Fe3Pd (P-3m1); PBEsol; calculated density 9.149 g cm⁻³; average nearest-neighbor distance 2.567 Å; lattice parameter a 2.605 Å; unit cell dimension c 33.85 Å; mean distance between the iron site and the 12 closest atoms 2.586 Å
CdMg2As2 (P-3m1); PBE; calculated density 4.568 g cm⁻³; average nearest-neighbor distance 2.717 Å; lattice parameter a 4.364 Å; unit cell dimension c 6.852 Å; mean distance between the cadmium site and the 6 closest atoms 3.005 Å
Y4P2O3 (P-6m2); PBEsol; calculated density 4.834 g cm⁻³; average nearest-neighbor distance 2.400 Å; lattice parameter a 7.104 Å; unit cell dimension c 3.659 Å; d_avg (Y site to first-shell neighbours) 2.356 Å
Cs2Cd2Cl3Br3 (Pmm2); r²SCAN; calculated density 4.400 g cm⁻³; average nearest-neighbor distance 2.885 Å; lattice parameter a 5.408 Å; b 7.637 Å; unit cell dimension c 7.646 Å; mean distance between the cadmium site and the 6 closest atoms 2.703 Å
TaNbN2 (I41/amd); PBEsol; calculated density 11.94 g cm⁻³; average nearest-neighbor distance 2.179 Å; lattice parameter a 4.380 Å; unit cell dimension c 8.753 Å; mean distance between the tantalum site and the 6 closest atoms 2.185 Å
CdGeNBi (P3m1); PBE; calculated density 7.036 g cm⁻³; average nearest-neighbor distance 2.211 Å; lattice parameter a 4.015 Å; unit cell dimension c 6.899 Å; mean distance between the bismuth site and the 4 closest atoms 2.831 Å
Mg5Pb (R32); r²SCAN; calculated density 3.897 g cm⁻³; average nearest-neighbor distance 3.190 Å; lattice parameter a 5.558 Å; unit cell dimension c 15.71 Å; mean distance between the lead site and the 12 closest atoms 3.210 Å
SnSiO4 (P-3m1); r²SCAN; calculated density 2.674 g cm⁻³; average nearest-neighbor distance 1.728 Å; lattice parameter a 5.538 Å; unit cell dimension c 9.859 Å; mean distance between the tin site and the 4 closest atoms 1.874 Å
Cs2KYCl6 (Fm-3m); PBEsol; calculated density 2.958 g cm⁻³; average nearest-neighbor distance 2.899 Å; lattice parameter a 11.09 Å; mean distance between the yttrium site and the 6 closest atoms 2.601 Å [lab value: a = 11.128 Å (elpasolite (cubic K2NaAlF6 type), powder X-ray diffraction)]
Nb2CIn MAX phase; r²SCAN; calculated density 8.196 g cm⁻³; average nearest-neighbor distance 2.401 Å; lattice parameter a 3.182 Å; unit cell dimension c 14.45 Å; mean distance between the indium site and the 12 closest atoms 3.111 Å [lab value: density = 8.3 g/cm³ (theoretical density from lattice parameters), a = 3.169, c = 14.352 Å (293 K, powder XRD)]
Pd3Ir3GeSi2 (P-6); PBEsol; calculated density 13.27 g cm⁻³; average nearest-neighbor distance 2.441 Å; lattice parameter a 6.343 Å; unit cell dimension c 3.680 Å; mean distance between the iridium site and the 4 closest atoms 2.426 Å
L13 Pt3Cu; PBEsol; calculated density 18.95 g cm⁻³; average nearest-neighbor distance 2.709 Å; lattice parameter a 5.419 Å; b 7.686 Å; unit cell dimension c 2.730 Å; mean distance between the copper site and the 12 closest atoms 2.719 Å
BiNb2AsS4 (P-3m1); PBE; calculated density 5.975 g cm⁻³; average nearest-neighbor distance 2.538 Å; lattice parameter a 3.354 Å; unit cell dimension c 17.06 Å; mean distance between the bismuth site and the 2 closest atoms 2.864 Å
HgSnS3 (R-3); PBE+D3(BJ); calculated density 6.095 g cm⁻³; average nearest-neighbor distance 2.504 Å; lattice parameter a 6.575 Å; unit cell dimension c 18.14 Å; mean distance between the mercury site and the 3 closest atoms 2.487 Å
Pb11Bi (Pmm2), -1.6% uniaxial strain along [001]; PBEsol; calculated density 11.64 g cm⁻³
Bi2ScFeO6 (R3); PBE; calculated density 7.520 g cm⁻³; average nearest-neighbor distance 2.071 Å; lattice parameter a 5.712 Å; unit cell dimension c 14.41 Å; mean distance between the scandium site and the 6 closest atoms 2.140 Å